C14 Laves phase CaLi2 [P63/mmc] was studied in PET-MAD-S 1.6 (machine-learned potential), where its ΔE$_{f}$ equals -0.02 eV per atom. When it is measured, the formation enthalpy is -8.1 kJ/mol (by solution calorimetry).
the ordered Mg$_{0.25}$Zn$_{0.75}$O(010) surface [Cm] (6.5 Å film) was studied in DFT (LDA), where its EA equals 4.49 eV.
Sn incorporated on the Al sublattice ($\mathrm{Sn_{Al}}$) (site 1 of 4) in Ga$_{3}$Al$_{4}$P$_{2}$As$_{5}$ [Cm] (25% Sn) was studied in DFT (PBEsol), where its cell parameter a equals 17.55 Å, its unit-cell parameter b equals 3.992 Å, its unit-cell edge length c equals 9.923 Å, its average bond length at the dopant site (4 nearest neighbors) equals 2.660 Å and its relative variation of the volume per atom equals 4.146 %.
Ga substituting for V in TiVS4 [P-3m1] (under -2.4% of biaxial strain in the (0001) plane, 1 in 4) was studied in PBE+D3(BJ), where its cell parameter a equals 3.181 Å, its unit-cell edge length c equals 11.33 Å, its average bond length at the dopant site (6 nearest neighbors) equals 2.387 Å and its relative variation of the volume per atom equals 0.766 %.
Within DFT (PBEsol), Fe incorporated on the Co sublattice ($\mathrm{Fe_{Co}}$) in TaCo$_{2}$ [Fd$\bar{3}$m] (1 in 16) is found to have a substitution energy E$_{sub}$ of 0.00 eV.
ScAl3O6 [P-3m1] was studied in hybrid DFT (HSE06), where its calculated direct band gap equals 5.784 eV.
Within DFT (PBEsol), PbSnSSe [R3m] is found to have a cell parameter a of 4.179 Å, a unit-cell edge length c of 20.48 Å, a D$_{calc}$ of 7.027 g/cm³, an average nearest-neighbour interatomic distance of 2.919 Å and a mean Se–neighbor distance (6 nearest neighbors) of 2.997 Å.
Within SevenNet-0 (machine-learned potential), NaLiCuW₂O₈ [No. 1] is found to have a polycrystalline transverse sound velocity of 2.281 km/s and an elastic-constant Debye temperature T$_{D}$ of 330.5 K.